Q: What does r2SCAN+rVV10 give for the (321) surface of Hg₈In in I4/mmm (remark: perhaps lowered by a distortion)?
A: The surface energy is 0.49 J/m².

Q: What does r²SCAN give for Cu₂ScSe₃ in C2/m?
A: The density is 5.40 g/cm³, the energy above competing phases is 48 meV/atom, the cohesive energy is 4.12 eV/atom and the states at Fermi level is 0.50 per eV per atom.

Task: estimate the r²SCAN result for Sc₂GaSi in P2₁/m.
Answer: spin polarisation of the current, negative for the minority spin 0.00 %, lowest plasma frequency of any direction 2.10 eV, highest plasma frequency of any direction 5.06 eV, resistivity times mean free path 15.5 10⁻¹⁶ Ω m², resistivity times mean free path, along the best axis 7.8 10⁻¹⁶ Ω m² and resistivity times mean free path, along the worst axis 44.2 10⁻¹⁶ Ω m²

Task: estimate the r²SCAN result for the (110) surface of Mg₂HgSe₃ in Cmc2₁.
Answer: ionization potential 6.34 eV

Task: estimate the Boltzmann equation in the hybrid HSE06, with Be's mass set to 24.3 result for zinc blende BeTe (temperature: 300, mass of: Be, mass: 24.3).
Answer: share of the lattice thermal conductivity that is tunnelling between modes at 300 K by the Boltzmann equation in HSE06, with one element's mass changed 0.00 %, share of the heat-carrying phonons' scattering that is by four-phonon collisions at 300 K by the Boltzmann equation in HSE06, with one element's mass changed 19.0 %, free path beyond which half of the heat is carried at 300 K by the Boltzmann equation in HSE06, with one element's mass changed 225.3 nm, lattice thermal conductivity along a at 300 K by the Boltzmann equation in HSE06, with one element's mass changed 86.46 W/(m K), lattice thermal conductivity along b at 300 K by the Boltzmann equation in HSE06, with one element's mass changed 86.46 W/(m K) and lattice thermal conductivity along c at 300 K by the Boltzmann equation in HSE06, with one element's mass changed 86.46 W/(m K)

Task: estimate the r²SCAN result for ZnInGaSe₄ in I-4 (gap: own, wavelength: 589, thickness: 500).
Answer: computed height of the onset of absorption above the band gap 0.04 eV, computed Kane energy of the transition across the least direct gap 6.95 eV, refractive index at 589 nm 2.81 and birefringence at 589 nm 0.049

Task: estimate the r²SCAN result for Ni₃In₄ in C2/m.
Answer: volume 17.9 Å³ per atom

Q: What does Boltzmann equation in r2SCAN give for benitoite-type BaSi₄O₉?
A: The share of the lattice thermal conductivity that is tunnelling between modes at 300 K by the Boltzmann equation in r2SCAN is 11.21 %, the ratio of the best direction's lattice thermal conductivity to the worst's at 300 K by the Boltzmann equation in r2SCAN is 2.63, the lattice thermal conductivity in its worst direction at 300 K by the Boltzmann equation in r2SCAN is 3.39 W/(m K), the mean width of the phonons, as a share of their frequency, at 300 K by the Boltzmann equation in r2SCAN is 1.33 % and the mean lattice thermal conductivity in r2SCAN at 300 K is 5.22 W/(m K).

Task: estimate the Meep, on r2SCAN result for Pd₄AuBi in C2/m.
Answer: wire-grid extinction ratio at 248 nm 22.8 dB and wire-grid transmittance at 248 nm 44 %

Q: What does r2SCAN+DMFT at 600 K with a fixed double counting give for Co21Ge2B6 in Fm-3m?
A: The resistivity's change with a tenth of the assumed scattering rate is 43 % and the paramagnet's electronic thermal conductivity at 600 K by DMFT is 17.7 W/(m K).

Task: estimate the PBEsol result for anti-ThCr2Si2-type La₂BiO₂ (wavelength: 555, thickness: 200).
Answer: least plasma energy over polarisations 0.18 eV, ratio of the second-greatest to the greatest of the three principal plasma energies 1, width of the clear window above the lowest plasmon 0.32 eV, reflectance at 555 nm 18 %, plasmonic quality −ε1/ε2 at 555 nm 0.00 and lightness L* 49.4

Q: What does HSE06 give for BaGd₂S₄ in Pnma?
A: The free path beyond which half of the heat is carried at 300 K by the Boltzmann equation in HSE06 is 34.9 nm and the share of the heat-carrying phonons' scattering that is by four-phonon collisions at 300 K by the Boltzmann equation in HSE06 is 5.3 %.

As measured, BAsO4 (I-4) has a volume of 11.26 Å³/atom (diffraction).
Task: estimate the r2SCAN, at 300 K with vibrations result for cristobalite-type BAsO₄.
Answer: volume at 300 K with vibrations by r2SCAN 11.57 Å³ per atom

Q: What does r²SCAN give for Cr₅S₈ in C2/m (remark: the magnetic order is undecided)?
A: The largest atomic moment is 2.60 μB, the magnetisation is 0.41 T, the size of the spin polarisation at Fermi level is 99 % and the lead of parallel spins over the best other order is 0.0 meV per magnetic atom.

As measured, SrHfO3 (Pnma) has a formation enthalpy of -426.26 kcal/mol, or -3.6969 eV/atom (298 K).
Task: estimate the r²SCAN result for SrHfO3 in Pnma.
Answer: formation energy -3.65 eV per atom

Task: estimate the BSE on r2SCAN result for AgMg2AlS4 in I-42m.
Answer: linear dichroism of the S K edge 0.06 Mb and depth of the S K edge's first peak under the conduction band by the Bethe-Salpeter equation -0.6 eV

Task: estimate the linear response in r2SCAN result for Ti₅CN₄ in R-3m.
Answer: electron-phonon coupling λ 0.65

Q: What does G0W0@r2SCAN (with r2SCAN's spin-orbit coupling added) give for delafossite LuAgO₂?
A: The computed least direct gap by G0W0 with spin-orbit coupling is 4.62 eV and the computed excess of the least direct gap over the band gap by G0W0 with spin-orbit coupling is 0.69 eV.

Task: estimate the r²SCAN result for the (100) surface of B1 HoSe.
Answer: work function 2.75 eV

Task: estimate the r²SCAN result for the (110) surface of Fe₁₃Zn₃ in Pm-3m.
Answer: surface energy 2.19 J/m²

Q: What does r²SCAN give for Lu2Se3 in Fddd?
A: The formation energy is -2.10 eV per atom.

Task: estimate the r²SCAN result for xenotime-type HoAsO₄.
Answer: formation energy -2.65 eV per atom

Q: What does r2SCAN+rVV10 give for the (232) surface of Ga5SnSb3Te in P1?
A: The surface energy is 0.68 J/m².

Q: What does r2SCAN+U give for double perovskite Sr₂CuWO₆?
A: The free path beyond which half of the heat is carried at 300 K by the Boltzmann equation in r2SCAN+U is 8.4 nm and the share of the heat-carrying phonons' scattering that is by four-phonon collisions at 300 K by the Boltzmann equation in r2SCAN+U is 13.0 %.

Q: What does Boltzmann equation in r2SCAN, with Be's mass set to 65.4 give for Zn₃BeS₄ in I-42m (temperature: 300, mass of: Be, mass: 65.4)?
A: The mean lattice thermal conductivity at 300 K by the Boltzmann equation in r2SCAN, with one element's mass changed is 27.47 W/(m K), the lattice thermal conductivity in its best direction at 300 K by the Boltzmann equation in r2SCAN, with one element's mass changed is 28.08 W/(m K), the lattice thermal conductivity in its worst direction at 300 K by the Boltzmann equation in r2SCAN, with one element's mass changed is 27.17 W/(m K), the ratio of the best direction's lattice thermal conductivity to the worst's at 300 K by the Boltzmann equation in r2SCAN, with one element's mass changed is 1.03, the mean lattice thermal conductivity with one isotope of each element at 300 K by the Boltzmann equation in r2SCAN, with one element's mass changed is 29.08 W/(m K) and the mean width of the phonons, as a share of their frequency, at 300 K by the Boltzmann equation in r2SCAN, with one element's mass changed is 1.59 %.

Task: estimate the r2SCAN+rVV10 result for Y₃MgAl₂ in P-3m1.
Answer: density 3.94 g/cm³, energy above competing phases 8 meV/atom, cohesive energy 4.09 eV/atom and states at Fermi level 0.49 per eV per atom

Task: estimate the Meep, on r2SCAN+rVV10 result for V6O11 in P-1 (gap: HSE06, wavelength: 193, period: 100, width: 30, height: 250) (remark: a lower bound).
Answer: wire-grid extinction ratio at 193 nm 60.9 dB

Task: estimate the PBEsol result for Sc5Ge4 in Pnma.
Answer: formation energy -0.91 eV per atom

Task: estimate the HSE06 result for m-ZrO₂.
Answer: birefringence at 248 nm on HSE06's bands 0.149 and refractive index at 248 nm on HSE06's bands 2.38

Q: What does phonons at Γ and the response to a field (r2SCAN) give for HgZnS2 in R3m?
A: The static permittivity, as AMSET was given it is 14.0 and the polar phonon's effective energy is 25 meV.

Q: What does r²SCAN give for cubic perovskite BaSiO₃?
A: The net magnetic moment is 0.00 μB per atom.

Task: estimate the r2SCAN+U result for Ba2TiSi2O8 in P4bm.
Answer: formation energy -3.35 eV per atom